Calculated properties

Cu2ZnSnS4 [I-4] was studied in HSE06, where its calculated energy gap equals 1.14 eV.
Within PBEsol, L12 Ga3Sc (with the lattice vectors of ScAl3) is found to have a calculated energy gap of 0.00 eV. When unstrained Ga3Sc (Pm-3m) is measured, the band gap is 0 eV (a metal, no gap).
Within HSEsol, a sheet of Ge2S3Se (on the lattice of Sn2S3Se) is found to have a calculated energy gap of 1.17 eV.
Al2PAs [R3m] (+3% biaxial strain in the (0001) plane, other dimensions held) was studied in GLLB-SC, where its calculated energy gap equals 2.58 eV.
tetragonal Ba2FeNbO6 [P4/mmm] (AFM, alternating (100) planes) was studied in r²SCAN, where its calculated energy gap equals 0.00 eV.
GaBP2 [R3m] (-0.8% biaxial strain in the (0001) plane) was studied in HSE06@PBE, where its calculated energy gap equals 1.08 eV.
Within HSE06, monoclinic Pb5Se6Sn [P2/m] is found to have a calculated energy gap of 0.46 eV.
Within HSE06@PBE, willemite-II N4Si3 [I-43d] (under an applied pressure of 20 GPa) is found to have a calculated energy gap of 5.65 eV. Experimentally, N4Si3 (amorphous) at ambient pressure has a band gap of 5.0 eV (298 K).
tetragonal Fe6MnPdPt2 [P4mm] ([001] axis strained uniaxially by +1%) was studied in PBEsol, where its calculated energy gap equals 0.00 eV.
orthorhombic C3GeSi4 [Pmm2] (under an applied pressure of 6 GPa) was studied in LDA, where its calculated energy gap equals 0.00 eV.
Within PBE, orthorhombic LaYO3 [Pnma] (started as Pna21) is found to have a calculated energy gap of 4.42 eV.
orthorhombic O4SiTi [Cmmm] (with the lattice vectors of SnSiO4) was studied in PBEsol0, where its calculated energy gap equals 3.31 eV.
Within PBEsol, tetragonal InN2Sc [P4/mmm] ([001] axis strained uniaxially by +1%) is found to have a calculated energy gap of 0.45 eV.
Within optB88-vdW, monoclinic NiS4V2 [C2/m] ([100], [010] shear strain component = +2.25%) is found to have a calculated energy gap of 0.00 eV.
orthorhombic AlGaPSb [I212121] ([100], [001] shear strain component = +1.8%) was studied in PBE, where its calculated energy gap equals 0.40 eV.
orthorhombic BaO6SrTi2 [Amm2] (+3% biaxial strain parallel to (001), zero out-of-plane strain) was studied in PBE, where its calculated energy gap equals 1.75 eV. When Ba0.5Sr0.5TiO3 (alloy, Pm-3m) is measured, the optical gap is 3.05 eV (film, spin-coated at 5500 rpm on Si, annealed at 850 C, Tauc plot from reflectance).
BaLiAgGeSe4 [I-4] (+2% uniaxial strain along [001]) was studied in optB88-vdW, where its calculated energy gap equals 0.72 eV.
Within r2SCAN+rVV10, orthorhombic AlClO [Pmmn] ([100] axis strained uniaxially by -1%) is found to have a calculated energy gap of 6.80 eV.
monoclinic HfO8Ti3 [Cm] was studied in r2SCAN+D3(BJ), where its calculated energy gap equals 2.70 eV.
Within PBEsol, Ba2HfZrTe6 [P-3m1] is found to have a calculated energy gap of 0.00 eV.
Within revPBE, tetragonal NbO4Y [P-4m2] (under an applied pressure of 1.5 GPa) is found to have a calculated energy gap of 1.65 eV. In the lab, NbO4Y (monoclinic fergusonite, C2/c) at ambient pressure shows a band gap of 4.55 eV (powder, UV-vis diffuse reflectance).
rhombohedral AlH6La [R-3m] (+1% biaxial strain parallel to (0001), zero out-of-plane strain) was studied in GW (G0W0 from PBE), where its calculated energy gap equals 3.71 eV.
Within HSE06@PBE, cubic O4SiSn [F-43m] is found to have a calculated energy gap of 4.94 eV.
A freestanding sheet of Cl6MnRu was studied in PBEsol (remark: doubtful), where its calculated energy gap equals 0.27 eV.